C8H16CuN8Pt (P-1): calculated and measured properties

Volume. Calculations give 9.6 Å³/atom with r2SCAN+rVV10. In the lab it is 10.41 Å³/atom (298 K, diffraction).